DFT results

crystal, symmetry, system, theory, remark, result, experiment
CoSbS, P2_13, -, r2SCAN, -, lattice constant a 5.827 Å, "a = 5.844 Å (ullmannite type, high-pressure modification, 298 K)"
MoPb2, P6_422, "(0001) surface, 10.1 Å film", revPBE, -, work function 3.3 eV, -
WMoAl10, P312, -, PET-MAD-S 1.6 (machine-learned potential), -, elastic constant C44 93.44 GPa; Poisson's ratio (Hill average) 0.219, -
rutile VO2, P4_2/mnm, "Cr-on-vanadium substitution, 12.5% Cr", r2SCAN, -, density of states within about 0.4 eV of the Fermi level 0.420 states/eV per atom; spin polarisation near the Fermi level 99.16 %; net spin moment of the cell 9 μB; largest spin moment on one atom 2.709 μB, -
Sn2SeO3, R-3m, "P-on-Se substitution, 1 in 4", LAK, doubtful: it includes the strain energy of another functional's geometry, substitution energy 2.3 eV, -
In8TeSeS6, Cm, "neutral In vacancy (site 3 of 6), 32-atom cell, from the pure elements", r2SCAN, -, defect formation energy 3.8 eV, -
InAlB2Sb4, Cm, -, PBE+D3(BJ), doubtful: it includes the strain energy of another functional's geometry, energy of formation 0.4 eV/atom, -
Cu2GaAlO4, P-3m1, "neutral Cu on the Al site, under -1.2% of biaxial strain in the (0001) plane, 32-atom cell", B3LYP, -, computed widest gap near the Fermi level 1.592 eV; computed gap between filled and empty levels 0.956 eV; net spin moment of the cell 2 μB; largest spin moment on one atom 0.908 μB, "undoped CuAl0.5Ga0.5O2 (alloy, R-3m): band gap = 2.84 eV (optical absorption)"
TaNbO5, Pmc2_1, "neutral O vacancy (next to 1 Nb and 1 Ta), 28-atom cell", PBE, "doubtful: the moment doesn't fit the electron count, so bands are partly filled on this k-mesh", net spin moment of the cell 0.648 μB; largest spin moment on one atom 0.271 μB, -
Sn3PbSe4, Pm-3m, -, PET-OMat-S (machine-learned potential), -, bulk modulus 46 GPa, -
Heusler TiFe2Sn, Fm-3m, -, PBE, -, lattice constant a 6.041 Å, a = 6.068 Å (diffraction)
Si2GeN4, P1, -, r2SCAN, -, lattice constant a 5.724 Å; lattice constant b 7.881 Å; lattice constant c 7.915 Å, -
K2Li8TaNbO10, P1, -, MACE-MPA-0 (machine-learned potential), -, transverse speed of sound in a polycrystal 3.245 km/s; elastic Debye temperature 475.0 K, -
monoclinic CuF2, P2_1/c, "(001) surface, 9.4 Å film", r2SCAN, -, work function 7.5 eV, -
Mg2SSe, R-3m, "neutral Mg vacancy, 28-atom cell, from the pure elements", PBE, -, defect formation energy 4.2 eV, -
WMoSSe3, Cm, -, r2SCAN+rVV10, doubtful, mean electron mass 0.55 m_e, -
BaSrSi4, P2/m, -, MS2, -, density of states within about 0.4 eV of the Fermi level 0.233 states/eV per atom, -
NbCrAlC, P-6m2, "(11-20) surface, 7.4 Å film", PBEsol, doubtful, net moment 0.2 μB/atom, -
WMoS2Se2, Pm, "2D slab, 1 layer", HSE06@PBE, -, ionization energy 5.6 eV, -
Ti2Sn2Te3SSe4, -, 2D slab, PBEsol, "doubtful: the cells may differ in a second way, such as a distortion that only some of them made, so their differences needn't come from the stated change", work function 5.2 eV, -
Pb4SO3, -, 2D slab, PBE, doubtful: the cell and its end members may not have kept one structure, energy of mixing from PbO and PbS as such sheets 119.2 meV/atom, -
emplectite CuBiS2, -, "neutral Bi vacancy, 32-atom cell", PBEsol, -, mean outward shift of the defect site's first shell of neighbours -0.063 Å; largest shift of a host atom 0.223 Å, -
TiSnS4, P2/m, "Bi-on-Ti substitution, 1 in 4", r2SCAN, -, density of states within about 0.4 eV of the Fermi level 0.194 states/eV per atom, -
GeSb2Se4, R3m, "As substituting for Se (next to 3 Sb), 1 in 16", optB88-vdW, doubtful: it includes the strain energy of another functional's geometry, substitution energy 0.5 eV, -
Li2Ge2TaNbO10, P2_1/m, -, SevenNet-l3i5 (machine-learned potential), -, shear modulus (Hill average) 45.17 GPa; Young's modulus (Hill average) 117.0 GPa; highest zone-centre vibration of the computed cell 910.4 cm⁻¹; energy of mixing from LiGeNbO5 and LiGeTaO5 in the Pnma structure 1.260 meV/atom, -
Ru2PAs, Pmn2_1, "(010) surface, 11.2 Å film", PBEsol, -, mean distance to the nearest neighbour 2.381 Å; distance between the film's outermost nuclei 10.49 Å; shortest distance between two atoms 2.301 Å, -
Fe2Ni3, -, "(001) thin film, about 13 Å thick ({110} on the underlying cubic axes)", AM05, -, net moment 1.5 μB/atom, -
Pb4HfNbTi2O12, Amm2, -, PBE, doubtful, density of states within about 0.4 eV of the Fermi level 0.195 states/eV per atom, -
BaSr2ZrTi2O9, P-3m1, -, rigid-ion Morse (force field), -, shear modulus (Hill average) 90.79 GPa; Young's modulus (Hill average) 230.9 GPa; elastic constant C11 297.5 GPa; elastic constant C12 110.6 GPa; elastic constant C13 99.36 GPa; elastic constant C33 304.0 GPa, -
PdPtTa4S4Se8, -, 2D slab, HSE06, doubtful: it includes the strain energy of another functional's geometry, energy of mixing from PdTa2S2Se4 and PtTa2S2Se4 as such sheets -0.722 meV/atom, -
MoSeTe, Cm, -, HSE06, -, computed band gap 1.0 eV, -
LiTlGe, P63mc, -, MACE-MPA-0 (machine-learned potential), -, volume 23 Å³/atom, -